Formula; Symmetry; System; lab value; Functional; Result
scheelite VScO4; -; -0.5% (001) biaxial strain; unstrained VScO4 (I41/amd): density 3600 kg/m³; HSE06 hybrid DFT; "lattice constant a 4.824 Å; lattice constant c 10.71 Å; density 4.262 g/cm³; mean distance to the nearest neighbour 1.793 Å; shortest distance from V to its first shell of neighbours 1.715 Å; longest distance from V to its first shell of neighbours 1.715 Å"
Ga2AlIn5PAs7; Pm; -; -; HSE06 hybrid DFT; "lattice constant a 8.355 Å; lattice constant b 4.181 Å; lattice constant c 11.86 Å; density 5.194 g/cm³; mean distance to the nearest neighbour 2.532 Å; β of the conventional cell 90.01 °"
platinum titanium niobium sulfide (PtTiNb2S8); P3m1; at 1.5 gigapascals; -; r²SCAN+D3(BJ); "lattice constant a 3.408 Å; lattice constant c 22.19 Å; density 5.100 g/cm³; mean distance to the nearest neighbour 2.430 Å; shortest distance from S to its first shell of neighbours 2.357 Å; longest distance from S to its first shell of neighbours 2.476 Å"
NpSn3 intermetallic; P4/mmm; -; -; DFT (PBEsol); "lattice constant a 4.586 Å; lattice constant c 4.534 Å; density 10.33 g/cm³; mean distance to the nearest neighbour 3.224 Å"
lanthanum yttrium aluminum oxide (LaYAl2O6); R32; -; -; DFT (PBEsol); "lattice constant a 5.309 Å; lattice constant c 12.85 Å; density 5.998 g/cm³; mean distance to the nearest neighbour 1.983 Å"
TaTiNb5Pd intermetallic; Immm; -1.2% uniaxial strain parallel to [100]; -; r2SCAN meta-GGA; "lattice constant a 6.400 Å; lattice constant b 6.550 Å; lattice constant c 6.596 Å; density 9.605 g/cm³; mean distance to the nearest neighbour 2.822 Å; shortest distance from Pd to its first shell of neighbours 2.822 Å"
Al4S4TeSe; Cm; -; -; HSE06+D3; "lattice constant a 21.10 Å; lattice constant b 3.605 Å; lattice constant c 6.054 Å; density 3.202 g/cm³; mean distance to the nearest neighbour 2.314 Å; β of the conventional cell 94.28 °"
SiTe; Cmc2_1; +1.5% uniaxial strain parallel to [001]; -; r²SCAN+rVV10; "lattice constant a 3.842 Å; lattice constant c 4.126 Å; density 4.447 g/cm³; mean distance to the nearest neighbour 2.462 Å; shortest distance from Te to its first shell of neighbours 2.540 Å; longest distance from Te to its first shell of neighbours 2.540 Å"
HfCrCN; I-4m2; -; -; r2SCAN meta-GGA; "lattice constant a 4.430 Å; lattice constant c 8.779 Å; density 9.890 g/cm³; mean distance to the nearest neighbour 2.167 Å"
C7H12Cl6N6O6; C2; at 2 gigapascals; C7H12Cl6N6O6 (C2): a = 17.865, b = 8.465, c = 6.117 Å (single crystal, 295 K, single-crystal X-ray diffraction, on the paper's own axes); r²SCAN+D3(BJ); "lattice constant a 16.40 Å; lattice constant b 8.408 Å; lattice constant c 5.770 Å; density 2.054 g/cm³; mean distance to the nearest neighbour 1.235 Å; shortest distance from C to its first shell of neighbours 1.236 Å"
magnesium zinc oxide (MgZnO2); P3m1; +1.5% uniaxial strain parallel to [11-20]; -; r2SCAN meta-GGA; "lattice constant a 3.259 Å; lattice constant c 5.105 Å; density 4.257 g/cm³; mean distance to the nearest neighbour 1.974 Å; shortest distance from Mg to its first shell of neighbours 1.964 Å; longest distance from Mg to its first shell of neighbours 1.983 Å"
In2NP; R3m; at 8 GPa; -; r2SCAN meta-GGA; "lattice constant a 3.735 Å; lattice constant c 18.78 Å; density 6.030 g/cm³; mean distance to the nearest neighbour 2.227 Å; mean distance from the In site to its first shell of neighbours 2.206 Å"
MoTiS2Se2; P3m1; +3% uniaxial strain parallel to [11-20]; -; r²SCAN+D3(BJ); "lattice constant a 3.315 Å; lattice constant c 12.44 Å; density 5.036 g/cm³; mean distance to the nearest neighbour 2.450 Å; shortest distance from S to its first shell of neighbours 2.402 Å; longest distance from S to its first shell of neighbours 2.444 Å"
V2MoNi intermetallic; P4/mmm; at 3 gigapascals; -; r2SCAN meta-GGA; "lattice constant a 4.092 Å; lattice constant c 3.091 Å; density 8.230 g/cm³; mean distance to the nearest neighbour 2.564 Å; shortest distance from V to its first shell of neighbours 2.564 Å; longest distance from V to its first shell of neighbours 3.091 Å"
HfPt2S2Se4; P3m1; at 0.5 GPa; -; HSE06+D3; "lattice constant a 3.658 Å; lattice constant c 16.61 Å; density 8.187 g/cm³; mean distance to the nearest neighbour 2.495 Å; shortest distance from S to its first shell of neighbours 2.413 Å; longest distance from S to its first shell of neighbours 2.525 Å"
Co3CuAl4 intermetallic; P4/mmm; -; -; DFT (PBEsol); "lattice constant a 2.824 Å; lattice constant c 11.69 Å; density 6.207 g/cm³; mean distance to the nearest neighbour 2.458 Å"
Ru2RhNi2Ga5 intermetallic; R-3m; -0.5% uniaxial strain parallel to [0001]; -; r2SCAN meta-GGA; "lattice constant a 4.183 Å; lattice constant c 25.59 Å; density 9.902 g/cm³; mean distance to the nearest neighbour 2.509 Å; shortest distance from Ga to its first shell of neighbours 2.475 Å; longest distance from Ga to its first shell of neighbours 2.989 Å"
PdZn7 intermetallic; Fm-3m; -; -; r2SCAN meta-GGA; "lattice constant a 7.645 Å; density 8.384 g/cm³; mean distance to the nearest neighbour 2.703 Å"
lead molybdenum oxide (Pb3MoO6); C2/m; -2% (001) biaxial strain; -; HSE06 hybrid DFT; "lattice constant a 9.730 Å; lattice constant b 5.660 Å; lattice constant c 6.427 Å; density 8.861 g/cm³; mean distance to the nearest neighbour 2.060 Å; shortest distance from O to its first shell of neighbours 1.849 Å"
SrPb2SnTe3S; Pm; -1% uniaxial strain along [100]; -; HSE06 hybrid DFT; "lattice constant a 7.831 Å; lattice constant b 4.496 Å; lattice constant c 7.960 Å; density 6.436 g/cm³; mean distance to the nearest neighbour 3.017 Å; shortest distance from S to its first shell of neighbours 2.794 Å"
scandium molybdenum oxide (Sc6MoO12); R-3; -; -; HSE06 hybrid DFT; "lattice constant a 9.216 Å; lattice constant c 8.715 Å; density 4.333 g/cm³; mean distance to the nearest neighbour 1.985 Å"
Ag2GeSiTe4; Fmm2; +2% uniaxial strain parallel to [001]; -; HSE06 hybrid DFT; "lattice constant a 8.211 Å; lattice constant b 9.787 Å; lattice constant c 12.42 Å; density 5.502 g/cm³; mean distance to the nearest neighbour 2.633 Å; shortest distance from Te to its first shell of neighbours 2.487 Å"
strontium calcium cobalt sulfide (Sr2CaCoS6); P2_1/c; spin polarisation off; -; r2SCAN meta-GGA; "lattice constant a 5.779 Å; lattice constant b 7.109 Å; lattice constant c 11.98 Å; density 3.542 g/cm³; mean distance to the nearest neighbour 2.474 Å"
strontium ruthenium iron oxide (SrRuFeO6); P-31c; -; -; HSE06 hybrid DFT; "lattice constant a 4.994 Å; lattice constant c 10.85 Å; density 4.825 g/cm³; mean distance to the nearest neighbour 1.926 Å; shortest distance from Ru to its first shell of neighbours 1.930 Å; longest distance from Ru to its first shell of neighbours 1.930 Å"
nickel zinc nitride (Ni6Zn2N); P4/mmm; -; -; r2SCAN meta-GGA; "lattice constant a 3.695 Å; lattice constant c 7.025 Å; density 8.602 g/cm³; mean distance to the nearest neighbour 2.131 Å"
Ruddlesden-Popper Ba2ZrO4; I4/mmm; +2% uniaxial strain along [001]; unstrained Ba2ZrO4 (I4/mmm): a = 4.205, c = 13.587 Å (diffraction); HSE06 hybrid DFT; "lattice constant a 4.167 Å; lattice constant c 13.69 Å; density 6.006 g/cm³; mean distance to the nearest neighbour 2.271 Å; shortest distance from O to its first shell of neighbours 2.084 Å; longest distance from O to its first shell of neighbours 2.130 Å"
TlC4O2F2; P-1; -0.75% uniaxial strain parallel to [010]; TlC4O2F2 (P-1): a = 3.718, b = 6.76, c = 10.202 Å (293 K, X-ray diffraction, on the paper's own axes); r2SCAN meta-GGA; "lattice constant a 3.668 Å; lattice constant b 6.732 Å; lattice constant c 10.16 Å; density 4.474 g/cm³; mean distance to the nearest neighbour 1.483 Å; shortest distance from Tl to its first shell of neighbours 2.780 Å"
TiPd5Si; P4/mmm; -; -; r2SCAN meta-GGA; "lattice constant a 3.927 Å; lattice constant c 6.778 Å; density 9.659 g/cm³; mean distance to the nearest neighbour 2.532 Å"
Cd3Hg2S5; Imm2; +0.75% biaxial strain in the (001) plane; -; HSE06 hybrid DFT; "lattice constant a 4.209 Å; lattice constant b 21.03 Å; lattice constant c 5.844 Å; density 5.770 g/cm³; mean distance to the nearest neighbour 2.558 Å; shortest distance from S to its first shell of neighbours 2.555 Å"
Sn2Pb2SeS3; Cmmm; +1% uniaxial strain parallel to [001]; -; r2SCAN meta-GGA; "lattice constant a 8.360 Å; lattice constant b 11.90 Å; lattice constant c 4.244 Å; density 6.503 g/cm³; mean distance to the nearest neighbour 2.956 Å; shortest distance from Se to its first shell of neighbours 3.013 Å"
rhodium germanide (Rh5Ge); C2/m; -1.5% (001) biaxial strain; -; r2SCAN meta-GGA; "lattice constant a 4.597 Å; lattice constant b 7.999 Å; lattice constant c 4.678 Å; density 11.98 g/cm³; mean distance to the nearest neighbour 2.646 Å; shortest distance from Ge to its first shell of neighbours 2.655 Å"
Sr5N2Se2; C2/m; at 2 gigapascals; -; HSE06 hybrid DFT; "lattice constant a 13.92 Å; lattice constant b 5.031 Å; lattice constant c 7.912 Å; density 4.529 g/cm³; mean distance to the nearest neighbour 2.640 Å; shortest distance from N to its first shell of neighbours 2.456 Å"